Calculated properties

* Y4GeO8 (No. 62): r2SCAN calculated lowest direct bandgap 4.00 eV
* Na5CuO2(CO3) (Pmm2): HSE06 calculated lowest direct bandgap 3.25 eV, calculated band gap including spin-orbit coupling 3.24 eV
* Cr3Se8 (No. 148): HSE06 calculated lowest direct bandgap 1.13 eV
* Rb2CaPaTe4 (No. 10): HSE06 calculated lowest direct bandgap 2.07 eV
* NaLiSnF6 (No. 163): HSE06 calculated lowest direct bandgap 8.00 eV, calculated band gap including spin-orbit coupling 7.92 eV, calculated direct band gap with SOC 7.99 eV
* Ba3YMo2O9 (No. 8): r²SCAN+U calculated lowest direct bandgap 1.24 eV
* K2EuIrO6 (No. 225): HSE06 calculated lowest direct bandgap 0.60 eV
* SrAgScS3 (No. 11): HSE06 calculated lowest direct bandgap 1.73 eV, calculated band gap including spin-orbit coupling 1.62 eV
* Ca3Cu2O4Cl2 (No. 139): HSE06 calculated lowest direct bandgap 3.63 eV
* Li4CoO4 (No. 2): HSE06 calculated lowest direct bandgap 3.07 eV
* EuZr(BO3)2 (No. 148): HSE06 calculated lowest direct bandgap 2.66 eV
* Na2FeIrO6 (No. 8): HSE06 calculated lowest direct bandgap 0.66 eV
* In2CrF6 (No. 2): HSE06 calculated lowest direct bandgap 2.90 eV
* BiIr2O6 (No. 162): HSE06 calculated lowest direct bandgap 0.80 eV
* Rb3Ca2NpO6 (No. 12): HSE06 calculated lowest direct bandgap 3.15 eV
* BaAl4O7 (No. 62): r2SCAN calculated lowest direct bandgap 5.15 eV
* C6H16Cl4N4Pt (No. 14): r²SCAN+rVV10 calculated lowest direct bandgap 2.05 eV, calculated band gap including spin-orbit coupling 2.07 eV
* CrNb2O6 (No. 12): HSE06 calculated lowest direct bandgap 2.40 eV
* NaBa4Al2B8O18Cl3 (No. 102): HSE06 calculated lowest direct bandgap 6.09 eV, calculated band gap including spin-orbit coupling 6.08 eV
* CaRuO4 (No. 2): HSE06 calculated lowest direct bandgap 2.30 eV
* K6Na2MnW6O24·12H2O (No. 166): HSE06 calculated lowest direct bandgap 4.03 eV, calculated band gap including spin-orbit coupling 4.01 eV
* KNO3 (R3m): HSE06 calculated lowest direct bandgap 5.12 eV, calculated band gap including spin-orbit coupling 5.12 eV
* Sr2TeF2 (No. 139): HSE06 calculated lowest direct bandgap 3.47 eV, calculated band gap including spin-orbit coupling 3.09 eV, calculated direct band gap with SOC 3.20 eV
* Ba2CaNi3F12 (R-3m): r²SCAN+U calculated lowest direct bandgap 5.10 eV
* RbK2CeF8 (No. 119): HSE06 calculated lowest direct bandgap 0.42 eV
* MnPaTiO6 (No. 15): HSE06 calculated lowest direct bandgap 2.57 eV, calculated band gap including spin-orbit coupling 2.47 eV
* CdCl2-type NiI2 (R-3m): GW (G0W0@r²SCAN) calculated lowest direct bandgap 2.35 eV, calculated band gap including spin-orbit coupling 1.82 eV, quasiparticle residue at the top of the valence band 0.75, quasi-particle pole strength at the conduction band bottom 0.64; vs expt.: band gap = 1.7 eV (charge-transfer gap); NiI2 (P-3m1): band gap = 1.76 eV (film, 2 layers, 2 K, scanning tunnelling spectroscopy)
* Na2Mn(PO4)F (No. 14): HSE06 calculated lowest direct bandgap 5.04 eV
* SrNi2S3 (No. 92): HSE06 calculated lowest direct bandgap 2.38 eV, calculated band gap including spin-orbit coupling 2.14 eV
* Li4PbPtO6 (C2): HSE06 calculated lowest direct bandgap 3.48 eV, calculated band gap including spin-orbit coupling 3.03 eV, calculated direct band gap with SOC 3.34 eV
* C32H36AsClNO4Rh (No. 1): HSE06 calculated lowest direct bandgap 4.05 eV, calculated band gap including spin-orbit coupling 4.03 eV
* K2Be(SO4)2·2H2O (No. 14): r2SCAN calculated lowest direct bandgap 6.06 eV